{"compound": "Ti2InN MAX phase", "method": "LDA", "density of states within about 0.4 eV of the Fermi level [states/eV per atom]": 0.502}
{"compound": "PbSiGe2", "space_group": "P-4m2", "system": "boron incorporated on the silicon sublattice (B_Si), site fraction 1/8", "method": "PBEsol", "lattice constant a [Å]": 4.097, "lattice constant c [Å]": 5.999, "mean distance from the doped site to its 4 nearest neighbours [Å]": 2.149, "change in volume per atom [%]": -2.670}
{"compound": "Mo4SeS5Te2", "system": "sheet", "method": "RPBE", "remark": "doubtful: it includes the strain energy of another functional's geometry", "energy of mixing from Mo2S3Te and Mo2Se3Te as such sheets [meV/atom]": 3.187}
{"compound": "TiSe2O6", "space_group": "P21/c", "experiment": "a = 4.741, b = 8.255, c = 6.755 Å (crystal structure determination, on the paper's own axes)", "method": "PBEsol", "lattice constant a [Å]": 4.767, "lattice constant b [Å]": 8.346, "lattice constant c [Å]": 6.791, "density [g/cm³]": 3.960, "mean distance to the nearest neighbour [Å]": 1.740, "β of the conventional cell [°]": 110.4}
{"compound": "YSi2TaO8", "space_group": "I-4m2", "system": "neutral oxygen vacancy defect (v_O) (site 1 of 2), relative to the pure elements, supercell of 36 atoms", "method": "MACE-MPA-0+D3(BJ) (machine-learned potential)", "defect formation energy [eV]": 5.92}
{"compound": "Ga2PAs", "space_group": "P3m1", "system": "(11-20)-oriented surface, 3.9 Å thick film", "method": "HSE06@PBE", "electron affinity [eV]": 3.50}
{"compound": "Sb4S3Se3", "space_group": "Pm", "system": "phosphorus incorporated on the sulfur sublattice (P_S) (site 5 of 6), site fraction 1/12", "method": "SevenNet-0+D3(BJ) (machine-learned potential)", "substitution energy [eV]": 1.04}
{"compound": "h-MgO", "space_group": "P63/mmc", "system": "(11-20)-oriented surface, 7.0 Å thick film", "experiment": "bulk MgO (Fm-3m): band gap = 7.7 eV (approximate)", "method": "LDA", "calculated band gap [eV]": 3.10}
{"compound": "Cu2SeTe", "space_group": "Pmm2", "system": "gallium incorporated on the copper sublattice (Ga_Cu) (8-fold site), site fraction 1/16", "method": "r2SCAN", "density of states within about 0.4 eV of the Fermi level [states/eV per atom]": 0.364}
{"compound": "rutile HfO2", "experiment": "HfO2 (tetragonal, P42/nmc): density = 10 g/cm³ (high-temperature form)", "method": "r2SCAN", "lattice constant a [Å]": 4.838, "lattice constant c [Å]": 3.220, "density [g/cm³]": 9.273, "mean distance to the nearest neighbour [Å]": 2.087, "mean distance from Hf to its 6 nearest neighbours [Å]": 2.090}
{"compound": "SiC", "space_group": "Cm", "method": "rSCAN", "remark": "doubtful: it includes the strain energy of another functional's geometry", "energy of mixing from Si and C in the C2/m structure [meV/atom]": -148.1}
{"compound": "LaLu5Sc2O12", "space_group": "Cm", "method": "PBEsol", "energy of formation [eV/atom]": -3.56}
{"compound": "rhombohedral GeTe", "system": "neutral germanium vacancy defect (v_Ge), Te-rich case, periodic cell with 32 atoms", "method": "MACE-MPA-0 (machine-learned potential)", "defect formation energy [eV]": -0.02}
{"compound": "MgGeN2", "space_group": "R3m", "system": "neutral Ge interstitial, 28-atom cell", "method": "r2SCAN", "largest shift of a host atom [Å]": 1.609}
{"compound": "YSc3B8", "space_group": "P6/mmm", "system": "neutral Sc vacancy, 24-atom cell", "method": "rev-vdW-DF2", "density of states within about 0.4 eV of the Fermi level [states/eV per atom]": 0.277}
{"compound": "WMo2S3Se3", "space_group": "Cm", "method": "rev-vdW-DF2", "hole mass (harmonic mean over directions) [m_e]": 0.750}
{"compound": "tetragonal WSi2", "system": "(001)-oriented surface, 7.8 Å thick film", "method": "PBEsol", "density of states within about 0.2 eV of the Fermi level [states/eV per atom]": 0.623}
{"compound": "BiSbSeTe2", "space_group": "C2/m", "system": "two-dimensional crystal, layer number N = 1", "method": "HSE06@PBE", "ionization energy [eV]": 5.30}
{"compound": "face-centered cubic Al", "system": "(001)-oriented surface, 10.0 Å thick film", "experiment": "work function = 4.41 eV (fcc, (001) face)", "method": "LDA", "work function [eV]": 4.45}
{"compound": "Zr2Ti2NbN5", "space_group": "C2/m", "system": "(100) surface, 4.5 Å film", "method": "PBEsol", "calculated band gap [eV]": 0.00}
{"compound": "cubic SrF2", "system": "(111)-oriented surface, 10.2 Å thick film", "experiment": "surface energy = 0.42 J/m² (single crystal, (111) face, cleavage)", "method": "WC", "surface energy [J/m2]": 0.48}
{"compound": "Nb2VB3", "space_group": "I4/mmm", "method": "LDA", "remark": "doubtful: the cell and its end members may not have kept one structure", "energy of mixing from VB and NbB in the Fm-3m structure [meV/atom]": 65.22}
{"compound": "GeSi5", "space_group": "Imm2", "system": "(100) surface, 3.9 Å film, hydrogen-capped", "method": "PBE", "electron affinity [eV]": 2.82}
{"compound": "NiFe", "space_group": "R-3m", "system": "(11-20)-oriented surface, 7.5 Å thick film", "method": "PBE", "mean distance to the nearest neighbour [Å]": 2.431, "distance between the film's outermost nuclei [Å]": 6.236, "shortest distance between two atoms [Å]": 2.412}
{"compound": "Hg3S2Te", "space_group": "P3m1", "system": "(11-20) surface, 6.6 Å film", "method": "PBE+D3(BJ)", "calculated band gap [eV]": 0.83}
{"compound": "Sc2BiAlO6", "space_group": "R-3", "method": "MACE-MPA-0 (machine-learned potential)", "elastic constant C44 [GPa]": 49.30, "highest zone-centre vibration of the computed cell [cm⁻¹]": 616.6, "Poisson's ratio (Hill average)": 0.301, "longitudinal speed of sound in a polycrystal [km/s]": 6.452, "transverse speed of sound in a polycrystal [km/s]": 3.444, "elastic Debye temperature [K]": 491.6}
{"compound": "Sn2Pt2SSe7", "space_group": "P3m1", "system": "neutral selenium interstitial (Se_i), 36-atom simulation cell", "method": "PBE+D3(BJ)", "density of states within about 0.4 eV of the Fermi level [states/eV per atom]": 0.288}
{"compound": "NaNbCl6", "space_group": "P21/c", "system": "two-dimensional crystal, layer number N = 1", "method": "r2SCAN+D3(BJ)", "electron affinity [eV]": 5.38}
{"compound": "AlB5N6", "space_group": "R3", "system": "oxygen incorporated on the nitrogen sublattice (O_N) (site 2 of 4), site fraction 1/24", "method": "PBEsol", "calculated widest gap near the Fermi level [eV]": 3.875, "calculated gap between filled and empty levels [eV]": 0.000}
{"compound": "InGa2Al3N6", "space_group": "Cm", "system": "neutral Al vacancy (site 1 of 3), 36-atom cell, from the pure elements", "method": "LDA", "remark": "doubtful: it includes the strain energy of another functional's geometry", "defect formation energy [eV]": 9.78}
{"compound": "Ti4InC2Sb", "space_group": "P-6m2", "system": "(11-20)-oriented surface, 6.4 Å thick film", "method": "LDA", "density of states within about 0.2 eV of the Fermi level [states/eV per atom]": 0.632}
{"compound": "SnGe2N4", "space_group": "Pm", "method": "optB86b-vdW", "remark": "doubtful: it includes the strain energy of another functional's geometry", "energy of formation [eV/atom]": 0.07}